When Ag2CuMg (Pmm2) is calculated with HSE03, the volume per atom is 16.6 Å3/atom.
We ran DFT (r2SCAN) on Ga7PSb6 (I-4m2, No. 119) and found that its volume per atom is 27.5 Å3/atom.
We ran r2SCAN+rVV10 on Ca2LaTaO6 (R-3) and found that its volume per atom is 14.3 Å3/atom.
We ran DFT (PBEsol) on Al2B3N5 (I-4m2, No. 119) (at 2 GPa) and found that its volume per atom is 7.5 Å3/atom.
We ran PET-MAD-S 1.6 (machine-learned potential) on LiBa2AgAs2 (P-6m2) and found that its volume per atom is 27.5 Å3/atom.
We ran PBEsol+D3 on AgLiO2 (C2/m, No. 12) and found that its volume per atom is 10.5 Å3/atom.
We ran rev-vdW-DF2 on LaTiAs2 (R-3m) and found that its volume per atom is 22.7 Å3/atom.
As measured, RhV (P4/mmm) has a volume of 13.58 Å³/atom (diffraction). When RhV (P2/m, No. 10) is calculated with DFT-LDA, the volume per atom is 12.9 Å3/atom.
We ran DFT-LDA on CdZnMgSe3 (P1, No. 1) and found that its volume per atom is 25.0 Å3/atom.
When AgK2Cs3Sb2 (R-3m, No. 166) (-1.5% biaxial strain in the (0001) plane) is calculated with DFT-LDA, the volume per atom is 36.8 Å3/atom.
When SnZrBa2O6 (Fm-3m, No. 225) is calculated with DFT (r2SCAN), the volume per atom is 14.5 Å3/atom.
When MoO2I2 (C2/c) (at 2 GPa) is calculated with r2SCAN+rVV10, the volume per atom is 23.4 Å3/atom.
We ran hybrid DFT (HSE06) on FeMnCo2Sc2Ge4 (C222, No. 21) (remark: not the ground state) and found that its volume per atom is 16.0 Å3/atom.
When VTiC (P4/nmm, No. 129) is calculated with DFT-LDA, the volume per atom is 11.2 Å3/atom.
When Ni2V (Immm) is measured, the volume is 11.57 Å³/atom (diffraction). We ran HSE12 on Pt2Mo-type Ni2V (Immm, No. 71) and found that its volume per atom is 10.9 Å3/atom.
When PtZr2Si2 (P4/mbm, No. 127) is calculated with rSCAN, the volume per atom is 16.8 Å3/atom.
We ran SevenNet-l3i5+D3(BJ) (machine-learned potential) on Sc2CF2 (R-3m) and found that its volume per atom is 12.8 Å3/atom.
We ran DFT (r2SCAN) on ZrMg3 (Cmmm, No. 65) and found that its volume per atom is 22.3 Å3/atom.
When Pt2W3Mo3 (C2, No. 5) is calculated with DFT (r2SCAN), the volume per atom is 15.6 Å3/atom.
Measurements on HfPbO3 (Pbam) at ambient pressure find a volume of 14.12 Å³/atom (diffraction). When HfPbO3 (R3m, No. 160) (at 10 GPa) is calculated with DFT (r2SCAN), the volume per atom is 13.4 Å3/atom.
We ran DFT (r2SCAN) on K3P (P6_3/mmc, No. 194) (+2.4% biaxial strain in the (0001) plane) and found that its volume per atom is 36.5 Å3/atom.
We ran MACE-MPA-0 (machine-learned potential) on ZnLaPO (R-3m, No. 166) (-1.5% uniaxial strain along [11-20]) and found that its volume per atom is 18.5 Å3/atom.
When Ru2MoSi (P4/mmm, No. 123) is calculated with r2SCAN+SOC, the volume per atom is 13.4 Å3/atom.
When Ca2Ba2Li4SbAs3 (Cm, No. 8) is calculated with MACE-MPA-0 (machine-learned potential), the volume per atom is 24.7 Å3/atom.